According to DFT (PBEsol), Ba<sub>4</sub>SbICl<sub>4</sub> [Cm] (+1% uniaxial strain along [010]) has a volume per atom of 37.2 Å^3/atom. At the WC level, ZnInGaS<sub>3</sub>Te [P1] shows a volume per atom of 24.7 Å^3/atom. At the DFT-LDA level, Sr<sub>2</sub>ZnCd<sub>3</sub>Al<sub>2</sub>Si<sub>2</sub> [C2] (remark: doubtful: it includes the strain energy of another functional's geometry) shows an enthalpy of formation of -0.29 eV/atom. According to SevenNet-l3i5 (machine-learned potential), AuIrO<sub>2</sub> [P6<sub>3</sub>/mmc] has an enthalpy of formation of -0.24 eV/atom. According to MACE-MPA-0 (machine-learned potential), RbCd4P2Sb [R-3m] has a polycrystalline shear modulus in the Voigt-Reuss-Hill approximation of 14.98 GPa, an aggregate Young's modulus Y (VRH) of 39.21 GPa, an elastic stiffness constant C<sub>11</sub> of 67.04 GPa, an elastic stiffness constant C<sub>12</sub> of 29.93 GPa, an elastic stiffness constant C<sub>13</sub> of 21.81 GPa and an elastic stiffness constant C<sub>33</sub> of 39.99 GPa. At the r2SCAN meta-GGA level, Mn5As [Cmmm] (remark: doubtful: it relaxed to a cell whose proportions differ from the given one's by over 8%) shows an enthalpy of formation of 0.01 eV/atom. At the HSE03 level, Pd<sub>5</sub>Pb<sub>7</sub> [I4mm] shows an electronic density of states near the Fermi level (within about 0.4 eV) of 0.399 states/eV per atom. Experimentally, unstrained ZnTe (zinc blende, F-43m) has a highest zone-centre phonon of 177 cm⁻¹ (single crystal, 300 K, off-resonance Raman). At the r2SCAN meta-GGA level, ZnTe [P6422] (-1.2% biaxial strain in the (11-20) plane) (remark: without LO-TO splitting) shows a highest optical phonon frequency at Γ of 198 1/cm. At the DFT (PBEsol) level, Hg<sub>3</sub>SeTe<sub>2</sub> [I-4m2] (-2.25% uniaxial strain along [100], other dimensions held) shows a strain energy per atom of 3.553 meV/atom and a uniaxial stress (tension positive) of -1.593 GPa. Measurements on InP (zinc blende (B3), F-43m) find a highest zone-centre phonon of 306.9 cm⁻¹ (confocal micro-Raman). According to HSE06+D3(BJ), InP [P4/nmm] (remark: without LO-TO splitting) has a highest optical phonon frequency at Γ of 274 1/cm. At the MACE-MPA-0 (machine-learned potential) level, rhombohedral RbK2LaBr6 (rubidium potassium lanthanum bromide) [R3] shows a B<sub>0</sub> of 12 GPa. At the HSE06 hybrid DFT level, Sc<sub>2</sub>InN<sub>3</sub> [P-3m1] (at 4 GPa) shows a calculated min. direct gap of 3.308 eV. At the HSE06 hybrid DFT level, SrCaLa<sub>4</sub>In<sub>2</sub>N<sub>2</sub> [I4/mmm] shows an electronic density of states near the Fermi level (within about 0.4 eV) of 0.343 states/eV per atom, a polycrystalline shear modulus in the Voigt-Reuss-Hill approximation of 45.42 GPa, an aggregate Young's modulus Y (VRH) of 109.9 GPa, a highest Γ-point phonon frequency of the simulation cell of 378.4 1/cm, a ν<sub>H</sub> of 0.210 and a polycrystalline longitudinal sound velocity of 4.614 km s⁻¹. According to GW (G0W0@r2SCAN), CaZnP [C2/m] (+2% uniaxial strain along [010]) has a calculated band-gap energy of 1.19 eV. According to BEEF-vdW, Cu<sub>2</sub>In<sub>2</sub>Te<sub>3</sub>S [C2] has a formation energy referenced to the I-42d phases of CuInS<sub>2</sub> and CuInTe<sub>2</sub> of 19.00 meV/atom. According to r2SCAN meta-GGA, Nb<sub>2</sub>V<sub>2</sub>GeSi [P4mm] has an enthalpy of formation of -0.60 eV/atom.